Simulation summary

According to DFT-PBE, Au5Pd3 [I4/mmm, no. 139] has a V/N of 16.9 Å^3/atom. At the optB86b-vdW level, CoMn [Pm-3m, no. 221] shows a Debye temperature ΘD from the average sound velocity of 531.4 K. At the GFN1-xTB (tight binding) level, rock-salt silver chloride shows an effective mass of electrons of 0.74 m₀. Experimentally, it has an electron mass of 0.43 m_e. At the SevenNet-0+D3(BJ) (machine-learned potential) level, 1T-SnSe2 [P-3m1] (-3% biaxial strain in the (0001) plane) shows a strain energy of 14.49 meV/atom and a mean biaxial stress (tension positive) of -3.222 GPa. At the DFT-PBE level, an isolated sheet of GeI4Sn (+1.5% biaxial strain in its plane) shows a mean nearest-neighbor separation of 3.089 Å, a height difference Δz between the highest and lowest atoms of 3.582 Å, a shortest Ge–X distance (X in the first shell) of 3.058 Å and a longest Ge–neighbour distance in the first coordination sphere of 3.071 Å. At the SevenNet-l3i5 (machine-learned potential) level, GeO8Pb2Si [Pmmm, no. 47] shows a V/N of 11.6 Å^3/atom. According to DFT-PBEsol, LaNO2Ti [Pmma, no. 51] has a calculated smallest direct gap of 0.776 eV. At the DFT-PBE level, In2TeS [R-3m] (at 1.5 GPa) shows a V/N of 26.2 Å^3/atom. At the DFT-PBEsol level, β-manganese dioxide (-1% biaxial strain in the (100) plane) shows a density of states within about 0.2 eV of the Fermi energy of 0.222 states/eV per atom, a largest single-site spin moment (m_max) of 2.407 Bohr magnetons, a strain energy of 0.858 meV/atom and a mean biaxial stress (tension positive) of -1.604 GPa. Experimentally, unstrained MnO2 (P42/mnm) has an ordered moment of 2.34 μB (for Mn). According to DFT-PBE, BiFe2O6Ti [R3, no. 146] (+3% biaxial strain in the (0001) plane) has a density of states within about 0.2 eV of the Fermi energy of 0.704 states/eV per atom and a largest single-site spin moment (m_max) of 3.422 Bohr magnetons. According to DFT-PBE, LaNaO6Zr2 [Pmma, no. 51] (+1.2% biaxial strain in the (010) plane) has an effective mass of electrons of 0.79 m₀. According to DFT-PBE, Ca2FeO6Sb [P21/m, no. 11] (+3% biaxial strain in the (100) plane) (remark: not the ground state) has a net magnetization of 0.49 μB per atom. At the DFT-PBEsol level, Sn2ZnO3 [C2/m] shows a formation energy of -1.31 eV/atom. According to DFT-PBE, C3Nb2Ta [Immm, no. 71] has a density of states within about 0.2 eV of the Fermi energy of 0.340 states/eV per atom. According to PW91, CrGe3La [P63/mmc, no. 194] (no spin) has a density of states within about 0.2 eV of the Fermi energy of 0.725 states/eV per atom. At the DFT-PBEsol level, copper [Fm-3m, no. 225] shows a density of 9.396 g/cm3, a mean nearest-neighbor separation of 2.514 Å, a lattice parameter a of 3.555 Å and an avg. NN distance at the Cu site (12 neighbors) of 2.514 Å. When Cu (Fm-3m) is measured, the density is 8.95 g/cm³ (300 K) and a = 3.615 Å (291 K, X-ray diffraction). According to DFT-PBE, HfO6Pb2Zr [Pmm2, no. 25] has an effective mass of electrons of 0.32 m₀. At the DFT-PBE level, AuCl6Tl2Y [Fm-3m, no. 225] shows a density of 4.921 g/cm3, a mean nearest-neighbor separation of 2.867 Å, a lattice parameter a of 10.70 Å and an avg. NN distance at the Tl site (12 neighbors) of 3.783 Å. At the PET-MAD-S 1.6+D3(BJ) (machine-learned potential) level, InN4Sc2Y [I-4m2, no. 119] shows a V/N of 12.4 Å^3/atom. At the PET-OMat-S+D3(BJ) (machine-learned potential) level, In2S3 [R-3c] (+1% biaxial strain in the (10-10) plane) shows a strain energy of 1.451 meV/atom and a mean biaxial stress (tension positive) of 1.049 GPa. At the DFT (LDA) level, Al2Ga4P3Sb3 [P-4m2, no. 115] (P-4m2 order with 44% unlike pairs) shows a calculated smallest direct gap of 0.270 eV. At the r2SCAN+rVV10 level, SSe2 [C2, no. 5] (-1% biaxial strain in the (001) plane) shows a V/N of 25.7 Å^3/atom. According to DFT-r2SCAN, diamond cubic silicon [Fd-3m, no. 227] (remark: without LO-TO splitting) has a highest-frequency Γ mode without LO–TO splitting of 518 cm⁻¹. In the lab, it shows a highest zone-centre phonon of 520 cm⁻¹ (Raman scattering). At the mBJ level, GeSSnTe [Cm, no. 8] (-1% uniaxial strain along [010]) shows a calculated smallest direct gap of 0.730 eV. At the DFT-PBE level, Au2Cu3Ni5Tb2 [Pmmm, no. 47] shows a V/N of 15.4 Å^3/atom. According to DFT-PBEsol, CoRu3 [R-3m, no. 166] (on the lattice of Ru3Rh) has a ρλ figure of merit for basal-plane transport of 4.089 10⁻¹⁶ Ω m² and a ρλ figure of merit for c-axis transport of 5.782 10⁻¹⁶ Ω m². At the DFT-PBEsol level, CdSn3Te4 [P-43m, no. 215] (remark: without LO-TO splitting) shows a highest-frequency Γ mode without LO–TO splitting of 121 cm⁻¹. According to PBE+D3(BJ), LaNbS4 [Cm, no. 8] (at 0.5 GPa) has a V/N of 22.2 Å^3/atom. At the PET-MAD-S 1.6 (machine-learned potential) level, Li2InAl [Fm-3m] (on the lattice of Li2AgAl) shows an incompressibility of 59 GPa. At the HSE06@PBE level, an isolated sheet of In2SSe (+4.8% uniaxial strain along a shortest lattice vector) (remark: doubtful) shows an electron affinity (EA) of 4.61 eV. At the RPBE level, wurtzite gallium phosphide [P63mc, no. 186] (-1.5% biaxial strain in the (0001) plane, other dimensions held) shows a hole effective mass mh* harmonically averaged over directions of 0.261 m₀. In experiments on unstrained GaP (F-43m), the hole mass is 0.5 m_e (mean value). According to DFT-PBEsol, Pb2FeNbO6 [P4/mmm] has a net magnetization of 0.39 μB per atom.